Q: What does GGA-PBEsol give for HfSnS2Te2 in Imma, orthorhombic?
A: The E_f is -0.63 eV/atom.

Q: What does HSE give for Ta3Si5C8 in P3m1, trigonal (remark: doubtful: it includes the strain energy of another functional's geometry)?
A: The E_f is 0.00 eV/atom.

Task: estimate the GGA-PBEsol result for PtMg7 in Fm-3m, cubic.
Answer: E_f -0.15 eV/atom

Q: What does DFT-LDA give for HfRhNiZn in I-4m2, tetragonal (remark: doubtful: it includes the strain energy of another functional's geometry)?
A: The E_f is -0.61 eV/atom.

Task: estimate the MACE-MPA-0 (machine-learned potential) result for Mo2RhNi in P4/mmm, tetragonal.
Answer: E_f -0.06 eV/atom

Q: What does r²SCAN give for FeCo4Ga3 in Pmmm (remark: doubtful)?
A: The E_f is -0.23 eV/atom.

Task: estimate the optB88-vdW result for Co3Pd2Ge3 in P3m1, trigonal (remark: doubtful: it includes the strain energy of another functional's geometry).
Answer: E_f 0.10 eV/atom

Task: estimate the r²SCAN result for Cd4Zn3S6Se in R3m, rhombohedral.
Answer: E_f -0.82 eV/atom

Task: estimate the MACE-MPA-0 (machine-learned potential) result for CuZnO2 in Pmmn, orthorhombic.
Answer: E_f -0.95 eV/atom

Task: estimate the GGA-PBEsol result for HfSiO4 in Cmmm, orthorhombic.
Answer: E_f -3.06 eV/atom
In experiments on HfSiO4 (I41/amd), the formation enthalpy is -2050 kJ/mol, or -3.542 eV/atom (powder, 298 K, drop solution calorimetry).

Q: What does r2SCAN+D3(BJ) give for Ti2Sn2S5Se3 in P3m1?
A: The E_f is -0.97 eV/atom.

Q: What does r2SCAN+rVV10 give for Sc2Ti2ReAl3 in I-4m2, tetragonal (remark: doubtful: it includes the strain energy of another functional's geometry)?
A: The E_f is -0.43 eV/atom.

Q: What does DFT-LDA give for Ru4NiAl5 in C2/m (remark: doubtful: it includes the strain energy of another functional's geometry)?
A: The E_f is -0.68 eV/atom.

Q: What does PET-OMat-S (machine-learned potential) give for AuGaSe2 in P4_2/m, tetragonal?
A: The E_f is -0.41 eV/atom.

Q: What does r²SCAN give for MgPd2Ag in Fm-3m?
A: The E_f is -0.44 eV/atom.

Task: estimate the WC result for MnAu2In in Pmmm, orthorhombic (remark: doubtful: it includes the strain energy of another functional's geometry).
Answer: E_f -0.05 eV/atom

Q: What does PET-OMat-S (machine-learned potential) give for MgRuGa in Cmcm?
A: The E_f is -0.23 eV/atom.

Task: estimate the vdW-DF-C09 result for C6H14CuN4O12 in P-1, triclinic (remark: doubtful: it includes the strain energy of another functional's geometry).
Answer: E_f -0.89 eV/atom

Task: estimate the DFT-LDA result for Cs2TaBr6 in Fm-3m, cubic.
Answer: E_f -1.66 eV/atom

Q: What does MACE-MPA-0+D3(BJ) (machine-learned potential) give for SrC2 in C2/m, monoclinic?
A: The E_f is -0.05 eV/atom.
Experimentally, SrC2 (tetragonal, I4/mmm) has a formation enthalpy of -84.5 kJ/mol (298 K).

Task: estimate the SevenNet-l3i5 (machine-learned potential) result for Ga2ZrO5 in Cmcm, orthorhombic.
Answer: E_f -2.33 eV/atom

Task: estimate the WC result for VTiTaGe3 in Imm2, orthorhombic (remark: doubtful: it includes the strain energy of another functional's geometry).
Answer: E_f -0.15 eV/atom

Q: What does MACE-MPA-0 (machine-learned potential) give for CoFe3 in R-3m, rhombohedral?
A: The E_f is -0.01 eV/atom.

Q: What does rev-vdW-DF2 give for ZrVW in Imma, orthorhombic (remark: doubtful: it includes the strain energy of another functional's geometry)?
A: The E_f is -0.08 eV/atom.